Simulation summary

We ran PET-MAD-S 1.6+D3(BJ) (machine-learned potential) on NaCl₂F (P4/mmm) and found that its volume per atom is 19.7 Å³/atom.

When VCrB (Ima2) is calculated with r2SCAN meta-GGA, the volume per atom is 9.8 Å³/atom.

We ran optB86b-vdW on Sn₂PbGeSe₂Te₂ (Pm) and found that its volume per atom is 29.1 Å³/atom.

When HfMo₂NbN₄ (Pmm2) is calculated with PET-OMat-S (machine-learned potential), the volume per atom is 10.6 Å³/atom.

We ran r2SCAN+D3(BJ) on LaBrI₂ (Cmcm) ((010) plane strained biaxially by +3%) and found that its volume per atom is 38.9 Å³/atom.

We ran GGA-PBEsol on CaZnAg₄ (F-43m) and found that its volume per atom is 19.2 Å³/atom.

We ran r2SCAN meta-GGA on BaCa3Se4 (P4/mmm) (at 2 GPa) and found that its volume per atom is 28.1 Å³/atom.

When Ti4N3 (I4/mmm) is calculated with GGA-PBEsol, the volume per atom is 10.5 Å³/atom.

When BaPt4Cd (F-43m) is calculated with HSE06 hybrid DFT, the volume per atom is 19.5 Å³/atom.

When PtAu₅ (C2/m) (external pressure of 4 GPa) is calculated with r2SCAN meta-GGA, the volume per atom is 16.7 Å³/atom.

We ran HSE06 hybrid DFT on CaAg₄P₂ (Cmmm) ((001) plane strained biaxially by +0.8%) and found that its volume per atom is 18.7 Å³/atom.

When MgO₂ (Pa-3) is calculated with optB88-vdW, the volume per atom is 9.8 Å³/atom.

When infinite-layer CaCuO₂ is calculated with r2SCAN meta-GGA, the volume per atom is 11.6 Å³/atom.

When Mg₂NbPd₃ (P4/mmm) ((100) plane strained biaxially by +1%) is calculated with MACE-MPA-0 (machine-learned potential), the volume per atom is 16.3 Å³/atom.

When KCuF₂ (I-42d) is calculated with rev-vdW-DF2, the volume per atom is 15.8 Å³/atom.

When H4SnNBr3 (R3) is calculated with GGA-PBEsol, the volume per atom is 21.2 Å³/atom.

We ran PET-OMat-S (machine-learned potential) on Ba4CdTe5 (I4/mmm) and found that its volume per atom is 42.1 Å³/atom.

When InAl₄P₃Bi₂ (R3m) is calculated with GGA-PBEsol, the volume per atom is 25.6 Å³/atom.

When CsSnTeS₂ (P1) is calculated with r2SCAN meta-GGA, the volume per atom is 37.2 Å³/atom.

When In4BiSb2Se (I-42m) is calculated with HSE06 hybrid DFT, the volume per atom is 35.9 Å³/atom.

When calcite-type ScBO₃ (R-3c) is calculated with DFT-LDA, the volume per atom is 9.7 Å³/atom. In the lab, it shows a volume of 9.93 Å³/atom (diffraction).

When Ti₆IrPd (I4/mmm) is calculated with rVV10, the volume per atom is 16.3 Å³/atom.

We ran PET-OMat-S (machine-learned potential) on Cd₃SSeTe (Imm2) and found that its volume per atom is 30.6 Å³/atom.

We ran r2SCAN meta-GGA on Cs4BaSr3Bi4 (I-42m) (+0.8% biaxial strain in the (001) plane) and found that its volume per atom is 52.4 Å³/atom.

We ran r2SCAN meta-GGA on CdHgZn₂Te₃Se (Cm) and found that its volume per atom is 30.2 Å³/atom.

When ScInF₄ (C2/c) is calculated with r2SCAN meta-GGA, the volume per atom is 16.1 Å³/atom.

When TaAuZn₂ (Fm-3m) is calculated with rSCAN, the volume per atom is 15.6 Å³/atom.

We ran GGA-PBEsol on BaInSb (Cmc21) and found that its volume per atom is 36.3 Å³/atom.

When YTiIr₂ (P4/mmm) is calculated with r2SCAN+D3(BJ), the volume per atom is 17.0 Å³/atom.

We ran DFT-LDA on InAl2GaBAs5 (Cm) and found that its volume per atom is 21.1 Å³/atom.

When In3GaO6 (R3) is calculated with r2SCAN meta-GGA, the volume per atom is 11.9 Å³/atom.

We ran PET-OMAD-S (machine-learned potential) on Mg₄Pt₃AuSb₄ (P-43m) and found that its volume per atom is 21.0 Å³/atom.